First-principles data

formula  space group  case  method  remark  result  observed
LaPdZn  Pnma  +2% uniaxial strain along [001]  r²SCAN  -  cell parameter a 7.211 angstrom; lattice constant b 4.346 angstrom; length of lattice vector c 8.277 angstrom; D_calc 7.956 g/cm³; nearest-neighbor distance averaged over all atoms 2.793 angstrom; minimum distance from Zn to its nearest neighbors 2.695 angstrom  -
orthorhombic C10H6As4O4  Fmmm, No. 69  +1.2% biaxial strain in the (001) plane  r²SCAN+D3(BJ)  -  cell parameter a 6.564 angstrom; lattice constant b 12.02 angstrom; length of lattice vector c 18.17 angstrom; D_calc 2.270 g/cm³; nearest-neighbor distance averaged over all atoms 1.272 angstrom; minimum distance from H to its nearest neighbors 0.974 angstrom  -
Zn2SiO4  I-42d  at 5 GPa  HSE  -  cell parameter a 6.968 angstrom; length of lattice vector c 6.417 angstrom; D_calc 4.750 g/cm³; nearest-neighbor distance averaged over all atoms 1.721 angstrom; minimum distance from Zn to its nearest neighbors 1.953 angstrom; longest Zn–X distance (X = first-shell neighbor) 1.954 angstrom  Zn2SiO4 (I-42d) at ambient pressure: a = 7.007, c = 6.464 Å (diffraction structure refinement); Zn2SiO4 (willemite, R-3) at ambient pressure: density = 3.9 g/cm³
RuFe2ZnC  P4/mmm  +1.2% uniaxial strain along [001]  GGA-PBEsol  -  cell parameter a 3.756 angstrom; length of lattice vector c 4.014 angstrom; D_calc 8.509 g/cm³; nearest-neighbor distance averaged over all atoms 2.059 angstrom; minimum distance from C to its nearest neighbors 1.878 angstrom; longest C–X distance (X = first-shell neighbor) 2.007 angstrom  -
Au2CdZn  I4/mmm  -  r²SCAN  doubtful  cell parameter a 4.521 angstrom; length of lattice vector c 6.800 angstrom  -
trigonal Hf3Br2Cl4  P3m1, No. 156  -2.25% biaxial strain in the (0001) plane  HSE06+D3  -  cell parameter a 3.280 angstrom; length of lattice vector c 20.89 angstrom; D_calc 7.145 g/cm³; nearest-neighbor distance averaged over all atoms 2.595 angstrom; minimum distance from Br to its nearest neighbors 2.676 angstrom; longest Br–X distance (X = first-shell neighbor) 2.676 angstrom  -
trigonal Zr3Ti3CN2  P31m, No. 157  -  r²SCAN  -  cell parameter a 5.475 angstrom; length of lattice vector c 5.091 angstrom; D_calc 5.746 g/cm³; nearest-neighbor distance averaged over all atoms 2.168 angstrom  -
GeBr4  I-42m  at 4.5 GPa  HSE06+D3  -  cell parameter a 5.165 angstrom; length of lattice vector c 10.22 angstrom; D_calc 4.777 g/cm³; nearest-neighbor distance averaged over all atoms 2.259 angstrom; minimum distance from Br to its nearest neighbors 2.259 angstrom; longest Br–X distance (X = first-shell neighbor) 2.259 angstrom  -
NOClF4  I4cm  -  HSE06+D3  -  cell parameter a 6.072 angstrom; length of lattice vector c 10.85 angstrom; D_calc 2.349 g/cm³; nearest-neighbor distance averaged over all atoms 1.578 angstrom; minimum distance from O to its nearest neighbors 1.087 angstrom; longest O–X distance (X = first-shell neighbor) 1.087 angstrom  -
trigonal Co-Al compound Co2Al3  P-3m1, No. 164  -2% biaxial strain in the (11-20) plane  r²SCAN  -  cell parameter a 3.941 angstrom; length of lattice vector c 4.737 angstrom; D_calc 5.098 g/cm³; nearest-neighbor distance averaged over all atoms 2.359 angstrom; minimum distance from Co to its nearest neighbors 2.359 angstrom; longest Co–X distance (X = first-shell neighbor) 2.684 angstrom  -
tetragonal scandium chromium germanide ScCr2Ge2  I4/mmm, No. 139  -  r²SCAN  -  cell parameter a 3.909 angstrom; length of lattice vector c 11.02 angstrom; D_calc 5.806 g/cm³; nearest-neighbor distance averaged over all atoms 2.557 angstrom; minimum distance from Sc to its nearest neighbors 3.011 angstrom; longest Sc–X distance (X = first-shell neighbor) 3.377 angstrom  -
famatinite Cu3SbS4  -  -  r²SCAN  -  cell parameter a 5.370 angstrom; length of lattice vector c 10.74 angstrom; D_calc 4.724 g/cm³; nearest-neighbor distance averaged over all atoms 2.307 angstrom; minimum distance from Sb to its nearest neighbors 2.438 angstrom; longest Sb–X distance (X = first-shell neighbor) 2.438 angstrom  a = 5.38 Å (X-ray powder photographs), density = 4.52 g/cm³ (famatinite, given as specific gravity)
tetragonal Ti-Fe-In compound TiFe2In  P4/mmm, No. 123  spins 90° spiral  GGA-PBEsol  -  cell parameter a 3.004 angstrom; length of lattice vector c 5.993 angstrom; D_calc 8.422 g/cm³; nearest-neighbor distance averaged over all atoms 2.558 angstrom  -
orthorhombic Pt-Fe-Ni compound Pt3Fe2Ni2  Imm2, No. 44  at 15 GPa  GGA-PBEsol  -  cell parameter a 2.633 angstrom; lattice constant b 3.476 angstrom; length of lattice vector c 18.56 angstrom; D_calc 15.92 g/cm³; nearest-neighbor distance averaged over all atoms 2.483 angstrom; Pt-site bond length averaged over the 12 nearest neighbours 2.618 angstrom  -
Fe14CoCd  Cmmm  -  r²SCAN  -  cell parameter a 5.827 angstrom; lattice constant b 8.256 angstrom; length of lattice vector c 8.113 angstrom; D_calc 8.111 g/cm³; nearest-neighbor distance averaged over all atoms 2.465 angstrom; minimum distance from Fe to its nearest neighbors 2.402 angstrom  -
cubic nickel monogermanide  P213, No. 198  +2% uniaxial strain along [111]  r²SCAN  -  cell parameter a 4.681 angstrom; D_calc 8.508 g/cm³; nearest-neighbor distance averaged over all atoms 2.427 angstrom; minimum distance from Ni to its nearest neighbors 2.418 angstrom; longest Ni–X distance (X = first-shell neighbor) 2.927 angstrom; mean transverse strain ε_trans -0.677 %  -
In3Al2Sb2As3  Imm2  +3% biaxial strain in the (010) plane  r²SCAN  -  cell parameter a 4.448 angstrom; lattice constant b 4.263 angstrom; length of lattice vector c 31.47 angstrom; D_calc 4.823 g/cm³; nearest-neighbor distance averaged over all atoms 2.656 angstrom; minimum distance from As to its nearest neighbors 2.540 angstrom  -
monoclinic ferrocene (C10H10Fe)  -  -  HSE06+D3  -  cell parameter a 5.747 angstrom; lattice constant b 8.166 angstrom; length of lattice vector c 10.03 angstrom; D_calc 1.600 g/cm³; nearest-neighbor distance averaged over all atoms 1.124 angstrom; lattice angle β of the conventional cell 124.9 deg  -
tetragonal Bi3O4Br  P4/mmm, No. 123  -  r²SCAN  -  cell parameter a 3.949 angstrom; length of lattice vector c 9.350 angstrom; D_calc 8.780 g/cm³; nearest-neighbor distance averaged over all atoms 2.433 angstrom  -
cubic Ir-In compound Ir7In  Fm-3m, No. 225  -  r²SCAN  -  cell parameter a 7.799 angstrom; D_calc 20.45 g/cm³; nearest-neighbor distance averaged over all atoms 2.757 angstrom  -
trigonal magnesium gallium tin oxide MgGa2SnO6  P-3m1, No. 164  -  HSE06+D3  -  cell parameter a 3.129 angstrom; length of lattice vector c 13.88 angstrom; D_calc 5.340 g/cm³; nearest-neighbor distance averaged over all atoms 1.920 angstrom  -
A15 Nb3Sb  -  -  r²SCAN  -  cell parameter a 5.278 angstrom; D_calc 9.046 g/cm³; nearest-neighbor distance averaged over all atoms 2.717 angstrom; minimum distance from Sb to its nearest neighbors 2.950 angstrom; longest Sb–X distance (X = first-shell neighbor) 2.950 angstrom  a = 5.26 Å (diffraction), density = 9.126 g/cm³ (β-W)
AgCu4NiSn2  Pmm2  -1% uniaxial strain along [010]  r²SCAN  -  cell parameter a 4.353 angstrom; lattice constant b 5.549 angstrom; length of lattice vector c 4.824 angstrom; D_calc 9.380 g/cm³; nearest-neighbor distance averaged over all atoms 2.603 angstrom; minimum distance from Ag to its nearest neighbors 2.682 angstrom  -
monoclinic C20H28Br2O4  P21/c, No. 14  -  HSE06+D3  -  cell parameter a 7.065 angstrom; lattice constant b 14.04 angstrom; length of lattice vector c 11.13 angstrom; D_calc 1.579 g/cm³; nearest-neighbor distance averaged over all atoms 1.191 angstrom; lattice angle β of the conventional cell 110.3 deg  -
orthorhombic WMo3S2Te6  Imm2, No. 44  +1% biaxial strain in the (010) plane  r²SCAN+rVV10  -  cell parameter a 3.478 angstrom; lattice constant b 28.13 angstrom; length of lattice vector c 5.999 angstrom; D_calc 7.364 g/cm³; nearest-neighbor distance averaged over all atoms 2.625 angstrom; minimum distance from Mo to its nearest neighbors 2.439 angstrom  -
cubic indium telluride In7Te  Fm-3m, No. 225  +0.8% uniaxial strain along [111]  r²SCAN  doubtful: the k-mesh, or the interpolation on it, may be too coarse  cell parameter a 9.630 angstrom; D_calc 6.926 g/cm³; nearest-neighbor distance averaged over all atoms 3.394 angstrom; minimum distance from Te to its nearest neighbors 3.394 angstrom; longest Te–X distance (X = first-shell neighbor) 3.416 angstrom; mean transverse strain ε_trans -0.195 %  -
orthorhombic Ag2GeTe3  Cmc21, No. 36  -1.5% biaxial strain in the (100) plane  HSE  -  cell parameter a 13.58 angstrom; lattice constant b 7.642 angstrom; length of lattice vector c 7.179 angstrom; D_calc 5.984 g/cm³; nearest-neighbor distance averaged over all atoms 2.637 angstrom; minimum distance from Te to its nearest neighbors 2.555 angstrom  -
hexagonal V-Zn-Ga compound VZnGa  P63/mmc, No. 194  at 6 GPa  GGA-PBEsol  -  cell parameter a 4.136 angstrom; length of lattice vector c 5.380 angstrom; D_calc 7.753 g/cm³; nearest-neighbor distance averaged over all atoms 2.489 angstrom; minimum distance from Zn to its nearest neighbors 2.388 angstrom; longest Zn–X distance (X = first-shell neighbor) 2.741 angstrom  -
rhombohedral Pt-Cu compound Pt3Cu4  R3m, No. 160  +2% biaxial strain in the (0001) plane  r²SCAN  -  cell parameter a 2.747 angstrom; length of lattice vector c 43.94 angstrom; D_calc 14.57 g/cm³; nearest-neighbor distance averaged over all atoms 2.569 angstrom; minimum distance from Pt to its nearest neighbors 2.619 angstrom; longest Pt–X distance (X = first-shell neighbor) 2.878 angstrom  -
Pb3O4  P42/mbc  -1.2% uniaxial strain along [110]  r²SCAN  -  cell parameter a 8.859 angstrom; length of lattice vector c 6.664 angstrom; D_calc 8.708 g/cm³; nearest-neighbor distance averaged over all atoms 2.193 angstrom; minimum distance from Pb to its nearest neighbors 2.145 angstrom; longest Pb–X distance (X = first-shell neighbor) 2.338 angstrom  unstrained Pb3O4 (P42/mbc): density = 9.1 g/cm³ (298 K); unstrained Pb3O4 (tetragonal, P42/mbc): a = 8.815, c = 6.563 Å
orthorhombic ruthenium cobalt nickel silicide RuCoNiSi6  Imm2, No. 44  at 9 GPa  r²SCAN  -  cell parameter a 3.720 angstrom; lattice constant b 5.493 angstrom; length of lattice vector c 11.30 angstrom; D_calc 5.572 g/cm³; nearest-neighbor distance averaged over all atoms 2.287 angstrom; minimum distance from Si to its nearest neighbors 2.269 angstrom  -
monoclinic CdSnAsSb  Cc, No. 9  -1% uniaxial strain along [001]  r²SCAN  -  cell parameter a 9.003 angstrom; lattice constant b 9.034 angstrom; length of lattice vector c 7.564 angstrom; D_calc 5.653 g/cm³; nearest-neighbor distance averaged over all atoms 2.686 angstrom; minimum distance from As to its nearest neighbors 2.633 angstrom  -